Calculated properties

WYBaNaO6 (space group #216) / DFT (LDA) / formation energy per atom: -3.03 eV/atom
AuAgO2 (space group #47) / DFT (LDA) / formation energy per atom: -0.26 eV/atom
Zn3HgCdS3Te2 (space group #8) / DFT-HSE06 / formation energy per atom: -0.65 eV/atom
SrCaF2Br2 (space group P-1) / DFT-PBEsol / formation energy per atom: -3.08 eV/atom
Ga4SiGeSe2 (space group #82) / DFT-PBEsol / formation energy per atom: -0.25 eV/atom
CoAlF6 (space group R-3) / DFT-r2SCAN / formation energy per atom: -2.96 eV/atom
Tl2SnTe (space group I-42d) / DFT-r2SCAN / formation energy per atom: 0.00 eV/atom
L21 AlRu2Ta / WC / formation energy per atom: -0.73 eV/atom
BiNi4In4Sb3 (space group #215) / SOGGA / formation energy per atom: -0.16 eV/atom
CdLa3O (space group Pm-3m) / DFT-PBEsol / formation energy per atom: -1.36 eV/atom
rhombohedral perovskite NiPrO3 / DFT-r2SCAN (remark: doubtful: the cells may be in different spin or electronic states, so their differences needn't come from the stated change) / formation energy per atom: -2.53 eV/atom
SnNa2F6 (space group #162) / PET-MAD-S 1.6 (machine-learned potential) / formation energy per atom: -2.95 eV/atom
NbSc2B6 (space group #191) / r2SCAN+rVV10 / formation energy per atom: -0.96 eV/atom
Ta2Ru2CN3 (space group Pmm2) / DFT-PBEsol / formation energy per atom: -0.35 eV/atom
Sr2AgAu4Sb3 (space group P-4m2) / DFT-HSE06 / formation energy per atom: -0.56 eV/atom
CaBaS2 (space group #166) / r2SCAN+SOC / formation energy per atom: -2.41 eV/atom
Ta2MnFeRu4 (space group I4/mmm) / DFT-r2SCAN / formation energy per atom: -0.33 eV/atom
AlB2-type MgB2 / DFT-r2SCAN / formation energy per atom: -0.18 eV/atom [measured: formation enthalpy -55.66 kJ/mol (calorimetry)]
MoNb3C2N2 (space group #25) / mBEEF (remark: doubtful: it includes the strain energy of another functional's geometry) / formation energy per atom: -0.61 eV/atom
GaZnIr2 (space group #123) / DFT (LDA) / formation energy per atom: -0.35 eV/atom
ZnBaO2 (space group #152) / r2SCAN+D3(BJ) / formation energy per atom: -2.29 eV/atom
Ba3WO6 (space group R-3) / DFT-HSE06 / formation energy per atom: -2.69 eV/atom
InC3O6H3 (space group #160) / DFT-PBEsol / formation energy per atom: -1.00 eV/atom
W2HfS6 (space group #162) / DFT (LDA) (remark: doubtful: it includes the strain energy of another functional's geometry) / formation energy per atom: -0.99 eV/atom